formula; symmetry; system; functional; remark; calculated band-gap energy [eV]; lab value
Na2TiSe3 (sodium titanium selenide); Imm2; -; PBEsol; -; 1.59; -
chalcopyrite CuBS2; -; +3% (110) biaxial strain; evGW0@r2SCAN; -; 2.59; unstrained CuBS2 (I-42d): band gap = 3.61 eV (powder, UV-Vis diffuse reflectance)
BaSrSi4; F-43m; on the lattice of BaSrAl4; HSE06; -; 0.65; -
TaTi3Si2Ge2; Pm; -; HSE06; -; 0.00; -
In2PdNi; P4/mmm; +2.25% shear strain between [001] and [100]; PBEsol; -; 0.00; -
Hf2TiC3 (hafnium titanium carbide); I4/mmm; cell parameters taken from Hf2ZrC3; HSE06; -; 0.00; -
BaSn2N2 (barium tin nitride); R-3m; -; r2SCANh; -; 0.45; -
GaBAs2; R3m; +0.5% biaxial strain in the (10-10) plane; HSE06; -; 1.00; -
CsAuC2 (cesium gold carbide); P4/mmm; -; GW (G0W0 from HSE06); -; 3.86; -
Mg2InGa3O8 (magnesium indium gallium oxide); R-3m; -; DSH; -; 5.97; -
SrAg2PbCl6 (strontium silver lead chloride); R-3; under 3 GPa pressure; SCAN+rVV10; -; 3.42; -
Zr3Hf3Ge2Si; P-62m; -; HSE06; -; 0.00; -
Bi2OS2; P4/nmm; +3% (110) biaxial strain; r2SCAN+D3(BJ); -; 1.08; Bi2OS2 (P4/nmm): optical gap = 0.99 eV (from a Tauc plot that assumes a direct transition, at an unstated temperature, by diffuse reflectance, on a powder)
Ag2PbSnCl6 (silver lead tin chloride); R3; -; HSE06; -; 4.05; -
MnGaAl2; I4/mmm; -; PBEsol+DMFT; -; 0.00; -
Y4In3GaSe2 (yttrium indium gallium selenide); Pm; +2.4% strain applied along the [010] axis; r2SCAN+SOC; -; 0.00; -
Zn4TeSeCl4; C2/m; -; HISS; -; 0.00; -
Mg2CdZnO4; P-4m2; at 6 GPa; HSE06; -; 3.02; -
Mn2OSe; I-42d; -; TPSSh; not the ground state; 0.55; -
Sr3VPO8; R3m; under 2.5 GPa pressure; PBEsol; -; 3.88; -
LaScAg2F8 (lanthanum scandium silver fluoride); I4/mmm; -; SOGGA11-X; -; 6.82; -
TiAs2O6Br2; P-3; -; evGW0@r2SCAN; doubtful: the cells may differ in a second way, such as a distortion that only some of them made, so their differences needn't come from the stated change; 4.35; -
B2 IrAl; -; -; HSE06; -; 0.00; -
zinc-blende GaN; -; -; DD-r2SCANH; -; 3.49; band gap = 3.27 eV (sphalerite)